Simulation summary

C13H21NO2S2 (P21); r2SCAN+rVV10; mean Bader basin volume (C): 9.0 Å³; mean Bader basin volume (H): 6.3 Å³; mean Bader basin volume (O): 16.6 Å³; mean Bader basin volume (N): 12.7 Å³; mean Bader basin volume (S): 20.8 Å³
CaUSi2O7 (C2); r2SCAN+U; formation energy: -3.36 eV per atom
ordered Hf<sub>0.75</sub>Ti<sub>0.25</sub>Se<sub>2</sub> (R-3m, #166); HSE06 hybrid DFT; theoretical band gap: 0.69 eV
hexagonal dysprosia; HSE06 hybrid DFT (remark: 4f levels left out); theoretical least direct gap: 5.95 eV [experiment: Dy2O3 (Ia-3): band gap = 4.9 eV (optical edge)]
LiCdMoF6 (P-31c); r2SCAN+U; shear modulus: 26.5 GPa; Young's modulus: 70.8 GPa; Poisson ratio: 0.34; density: 4.74 g/cm³; hydrostatic bulk modulus: 71.5 GPa; universal anisotropy index: 1.1
lithium ruthenium cadmium hydride Li<sub>2</sub>RuCdH<sub>6</sub> (Cm, #8); r2SCAN meta-GGA; nearest neighbours (Ru–H): 1.69 Å; nearest neighbours (Li–H): 1.93 Å; nearest neighbours (Cd–H): 2.12 Å
molybdenum palladium phosphide MoPdP<sub>2</sub> (P6<sub>3</sub>/mmc, #194); r2SCAN meta-GGA; unscreened plasma energy of free electrons: 3.16 eV; least unscreened plasma energy over polarisations: 2.98 eV; lowest plasmon: 20.57 eV; sunlight absorbed by an opaque piece: 50 %; daylight through a 10 nm film: 22 %; width of hyperbolic range: 0.00 eV
Cs2PbBr2F2 (I4/mmm); r2SCAN shifted to the HSE06 gap + SOC; refractive index at long wavelengths: 1.82; electronic permittivity: 3.31; refractive index at 589 nm: 1.88; birefringence at long wavelengths: 0.191; birefringence at 589 nm: 0.233; Abbe number: 18
C<sub>12</sub>H<sub>20</sub>CoN<sub>6</sub>O<sub>8</sub>S<sub>2</sub> (C2/m, #12); r2SCAN+rVV10; nearest neighbours (O–H): 0.98 Å; nearest neighbours (C–H): 1.08 Å; nearest neighbours (C–N): 1.18 Å; nearest neighbours (O–N): 1.29 Å; nearest neighbours (C–S): 1.63 Å; nearest neighbours (Co–N): 2.05 Å
PbMgGeCl<sub>6</sub> (P-31c, #163); r2SCAN+rVV10; highest NQR line (Cl): 8.55 MHz
lanthanum gold aluminum silicide LaAu<sub>4</sub>Al<sub>8</sub>Si (I4/mmm, #139); r2SCAN meta-GGA; interband ε2 (3 eV): 16; interband ε2 (5 eV): 7.3
V<sub>9</sub>Sb<sub>7</sub>O<sub>32</sub> (P-1, #2); r2SCAN+U; electron density of states mass: 5.5 m_e; effective density of conduction states at 300 K: 3.2e+20 per cm³; distance to the next conduction band of its spin: 0.01 eV; hole mass: 12 m_e; hole density of states mass: 6.7 m_e; effective density of valence states at 300 K: 4.4e+20 per cm³
orthorhombic LuFeO<sub>3</sub>; HSE06 hybrid DFT; sizes of the largest moments within atomic spheres (Fe): 3.98 μB [experiment: LuFeO3 (P63cm): ordered moment = 2.84 μB (for Fe, at 6 K, by neutron diffraction, on a bulk sol-gel sample)]
yttrium manganese copper germanide YMnCuGe<sub>2</sub> (I-4m2, #119); r2SCAN meta-GGA; mean Bader charge (Y): 1.70 e; mean Bader charge (Mn): 0.48 e; mean Bader charge (Cu): -0.22 e; mean Bader charge (Ge): -0.98 e
Na<sub>3</sub>Al(HPO<sub>4</sub>)(PO<sub>4</sub>)(OH) (C2/m, #12); r2SCAN meta-GGA; gap slope with pressure: 80.0 meV/GPa; theoretical gap slope with log volume: -5.24 eV; theoretical least direct gap slope with log volume: -5.26 eV; hydrostatic bulk modulus: 65.4 GPa
Sr2PdPt3Si4 (P-4m2); r2SCAN meta-GGA; states at Fermi level with spin-orbit coupling: 0.42 per eV per atom
Ni<sub>3</sub>Zn intermetallic (Pmmn, #59); r2SCAN meta-GGA; mean Bader basin volume (Ni): 11.2 Å³; mean Bader basin volume (Zn): 10.6 Å³
In<sub>8</sub>Bi intermetallic (I4/mmm, #139); r2SCAN meta-GGA; reflectance (450 nm): 83 %; reflectance (550 nm): 85 %; reflectance (633 nm): 86 %; reflectance (650 nm): 85 %
TlCeSiS<sub>4</sub> (P-1, #2); r2SCAN+rVV10; largest spin moment within a sphere: 0.99 μB
IrInGa intermetallic (Pnma, #62); r2SCAN meta-GGA; quadrupole coupling size (Ga): 20.3 MHz; highest NQR line (Ga): 10.4 MHz
Pb(VO)2(PO4)2 (P21/c); r2SCAN+U; elastic constant (C46): -5.5 GPa
SrZnMnF6 (P312); r2SCAN+U; electron mass (in the ab plane): 0.53 m_e; electron mass (along c): 0.57 m_e
Cs<sub>2</sub>Au<sub>2</sub>Hg intermetallic (C2/c, #15); r2SCAN meta-GGA; electron density of states mass: 2.0 m_e; effective density of conduction states at 300 K: 7.3e+19 per cm³; distance to the next conduction band: 0.39 eV; hole mass: 0.49 m_e; hole density of states mass: 0.56 m_e; effective density of valence states at 300 K: 1.1e+19 per cm³
Ti<sub>5</sub>Rh<sub>6</sub>Zn intermetallic (Immm, #71); r2SCAN meta-GGA; mean Bader charge (Ti): 1.48 e; mean Bader charge (Rh): -1.27 e; mean Bader charge (Zn): 0.23 e